First-principles data

[LAK] HfMoSi [No. 62]: DOS within ~0.4 eV of EF = 0.384 states/eV per atom
[DFT (PBEsol)] Zr10Al3P3 [No. 189] (remark: doubtful: it includes the strain energy of another functional's geometry): formation energy = -0.80 eV atom⁻¹
[rSCAN] WN [No. 186]: V/N = 11.7 Å³/atom [experimental value: WN (P-6m2): volume 10.23 Å³/atom (diffraction)]
[r²SCAN+rVV10] L12 Ni3Fe [Pm-3m]: magnetic moment per atom = 1.30 μB per atom [experimental value: saturation moment per atom 1.183 μB (magnetic induction)]
[PET-MAD-S 1.6 (machine-learned potential)] SnSi5 [No. 156], -1% biaxial strain in the (0001) plane: min. optical phonon freq. at Γ (imag. as negative) = 68.52 1/cm
[DFT (PBE)] CrGa4 [C2/m], -2% biaxial strain in the (001) plane: DOS within ~0.4 eV of EF = 0.481 states/eV per atom, maximum site-projected spin moment = 2.234 μ_B, ΔE vs. the undeformed cell = 5.336 meV per atom, mean in-plane stress (negative in compression) = -2.692 GPa
[GW (G₀W₀@PBE)] 2H-CuAlO2, -3.6% biaxial strain in the (0001) plane, other dimensions held: calculated min. direct gap = 3.349 eV
[DFT (PBE)] Hf4Fe5Ni3 [No. 194]: magnetic moment per atom = 0.60 μB per atom
[r2SCAN meta-GGA] TaMoSe2S2, 2D sheet: cell parameter a = 3.342 Å, unit-cell edge length b = 5.784 Å, mean nearest-neighbor separation = 2.468 Å, geometric thickness (center to center of the outermost atoms) = 3.414 Å
[MACE-MPA-0 (machine-learned potential)] TaNb3AsP3 [No. 25]: shear modulus (VRH average) = 107.3 GPa, Hill-averaged Young's modulus = 273.7 GPa
[DFT-LDA] Ge2BiGaTe5 [No. 156], +2% uniaxial strain along [1-100] (remark: doubtful: the cells may differ in a second way, such as a distortion that only some of them made, so their differences needn't come from the stated change): DOS within ~0.2 eV of EF = 0.340 states/eV per atom
[DFT (PBE)] Cu3FeSb2 [P4mm]: formation energy = 0.12 eV atom⁻¹
[SevenNet-l3i5 (machine-learned potential)] In2SbAlN4 [I-4]: min. optical phonon freq. at Γ (imag. as negative) = 114.4 1/cm
[DFT (PBEsol)] SrSnHf2O6 [P4/mmm]: calculated min. direct gap = 3.022 eV
[r2SCAN meta-GGA] ordered Si0.5Ge0.5 [No. 156]: V/N = 21.4 Å³/atom
[HSE06@PBE] ordered AlSe0.5S0.5 [No. 187], +0.8% biaxial strain in the (0001) plane: calculated bandgap = 1.89 eV
[DFT (PBEsol)] PtPdZn2 [Pmmm], +1% biaxial strain in the (001) plane: cell parameter a = 2.874 Å, unit-cell edge length b = 3.454 Å, unit-cell edge length c = 5.649 Å, crystallographic density Dx = 12.80 g/cm^3, mean nearest-neighbor separation = 2.653 Å, minimum first-shell distance around Pt = 2.654 Å
[rev-vdW-DF2] TaWO4 [No. 187]: V/N = 12.0 Å³/atom
[B3PW91] TiGeO4 [No. 216], at 4.5 GPa: calculated min. direct gap = 6.762 eV
[MACE-MPA-0 (machine-learned potential)] LiAgO [R3m]: V/N = 12.5 Å³/atom
[DFT-LDA] CoPd3GeSi3 [No. 6]: DOS within ~0.2 eV of EF = 0.279 states/eV per atom
[SevenNet-0 (machine-learned potential)] MnMoCN [P-6m2], +2.25% shear strain between [0001] and [1-100]: ΔE vs. the undeformed cell = -2.107 meV per atom, τ = 0.806 GPa
[DFT-LDA] MgTe [Fm-3m], started as rocksalt: formation energy = -0.87 eV atom⁻¹ [experimental value: MgTe (wurtzite, P63mc): formation enthalpy -209.3 kJ/mol, or -1.085 eV/atom (298 K)]
[CHGNet 0.3.0 (machine-learned potential)] ordered GaP0.6As0.4 [No. 160], +1% uniaxial strain along [0001]: V/N = 21.9 Å³/atom
[DFT-LDA] ZnTiAg2 [Fm-3m], on the lattice of ZnTiPt2: DOS within ~0.2 eV of EF = 0.433 states/eV per atom, avg. Fermi velocity vF = 4.482 10⁵ m/s
[DFT-LDA] hcp Ag, +1% uniaxial strain along [0001]: DOS within ~0.2 eV of EF = 0.287 states/eV per atom, ΔE vs. the undeformed cell = 0.613 meV per atom, uniaxial stress (+ tensile, − compressive) = 1.598 GPa
[r2SCAN meta-GGA] NaSn2As2 [No. 166], +1.5% biaxial strain in the (0001) plane, other dimensions held: DOS within ~0.2 eV of EF = 0.316 states/eV per atom, ΔE vs. the undeformed cell = 4.432 meV per atom, mean in-plane stress (negative in compression) = 1.763 GPa
[PET-OMat-S (machine-learned potential)] InBSb2 [No. 156]: bulk elastic modulus = 48 GPa
[WC] MnCoNi2 [Pmmm]: DOS within ~0.4 eV of EF = 1.282 states/eV per atom, maximum site-projected spin moment = 2.933 μ_B
[DFT (PBE)] Pb3Se2Te [Immm], -0.8% uniaxial strain along [010]: V/N = 31.6 Å³/atom
[GW (G₀W₀@PBEsol)] rutile GeO2 [No. 136], -0.8% uniaxial strain along [100]: calculated bandgap = 3.70 eV [experimental value: unstrained GeO2 (rutile, P42/mnm): band gap 4.68 eV]
[PET-OMat-S (machine-learned potential)] CoSO4 [Cmcm], at 4.5 GPa: min. optical phonon freq. at Γ (imag. as negative) = 142.3 1/cm